With SevenNet-l3i5 (machine-learned potential), we obtain for FeMnB8 in #10 (remark: without LO-TO splitting) a highest zone-center phonon frequency of 924 cm⁻¹.

Calculations on SrAg2Si2 in #139 (biaxially strained by +3% in the (001) plane) with PET-MAD-S 1.6 (machine-learned potential) (remark: without LO-TO splitting) yield a highest zone-center phonon frequency of 405 cm⁻¹.

Calculations on strontium nitride bromide (Sr2NBr) in #166 (with the lattice vectors of Ba2NBr) with DFT (PBEsol) (remark: without LO-TO splitting) yield a highest zone-center phonon frequency of 314 cm⁻¹.

With rVV10, we obtain for RuAl2 in #164 (with the lattice vectors of CoAl2) (remark: doubtful: differences from other cells or methods may come from unequal k-meshes, smearings or other settings; without LO-TO splitting) a highest zone-center phonon frequency of 416 cm⁻¹.

Calculations on HfZr3Se8 in #164 (biaxially strained by +1.6% in the (0001) plane) with optB88-vdW (remark: without LO-TO splitting) yield a highest zone-center phonon frequency of 241 cm⁻¹.

When AgInO2 (R-3m) is measured, the highest zone-centre phonon is 614 cm⁻¹ (3-layer polytype, powder, Raman). With PET-OMAD-S (machine-learned potential), we obtain for delafossite silver indium oxide (remark: without LO-TO splitting) a highest zone-center phonon frequency of 594 cm⁻¹.

When HfO2 (monoclinic, P21/c) is measured, the highest zone-centre phonon is 774 cm⁻¹ (highest Raman-active mode, Raman spectroscopy). Calculations on anatase HfO2 in I41/amd with DFT (PBE) (remark: without LO-TO splitting) yield a highest zone-center phonon frequency of 639 cm⁻¹.

With Tersoff (force field), we obtain for Ge5Si9 in R3m (remark: without LO-TO splitting) a highest zone-center phonon frequency of 518 cm⁻¹.